Computed values

When ZrI3 (Pmmn) is calculated with HSEsol, the computed E_g^dir is 0.98 eV.
When Bi3O4Cl (C2/c) (on the r2SCAN structure) is calculated with evGW0, the computed E_g^dir is 4.23 eV.
We ran LDA on GaBr3 (P21/c) and found that its computed E_g^dir is 2.89 eV.
Experimentally, Sm2Mn3Sb4S12 (C2/m) has an optical gap of 1.5 eV. We ran r2SCANh on Sm2Mn3Sb4S12 (C2/m) (single point on the r2SCAN geometry) (remark: 4f levels left out) and found that its computed E_g^dir is 2.03 eV.
When Rb5Li6B11O22 (C2) (on the r2SCAN structure) is calculated with QSGW, the computed E_g^dir is 9.67 eV.
Experiment gives Cs3Cu2I5 (Pnma) an optical gap of 4.1 eV (300 K, lowest peak of the photoluminescence excitation spectrum). We ran r2SCAN0 on Cs3Cu2I5 (Pnma) and found that its computed E_g^dir is 4.78 eV.
As measured, Y2SiO5 (C2/c) has an optical gap of 6.69 eV (8 K). When X2 phase Y2SiO5 is calculated with PBE0, the computed E_g^dir is 7.21 eV.
Experiment gives Cs2TlAgBr6 (Fm-3m) a band gap of 0.95 eV. When double perovskite Cs2TlAgBr6 is calculated with r2SCAN0, the computed E_g^dir is 1.03 eV.
In the lab, Al2O3 (R-3c) shows a band gap of 8.7 eV (α, single crystal). When alpha-Al2O3 (R-3c) (on the r2SCAN structure) is calculated with G0W0@r2SCAN, the computed E_g^dir is 9.64 eV.
When BiOBr (P4/nmm) is measured, the smallest direct gap is 3.0 eV (293 K, optical absorption). When tetragonal BiOBr (P4/nmm) (on the r2SCAN+rVV10 structure) is calculated with G0W0@r2SCAN, the computed E_g^dir is 3.91 eV.
Experimentally, CuN3 (I41/a) has a band gap of 4.17 eV. We ran HSEsol on alpha-CuN3 and found that its computed E_g^dir is 3.05 eV.
When CsSc(SeO3)2 (Pnma) is measured, the optical gap is 5.2 eV (298 K, UV-vis diffuse reflectance). When CsSc(SeO3)2 (Pnma) is calculated with B3LYP (remark: it relaxed far from the starting structure), the computed E_g^dir is 6.18 eV.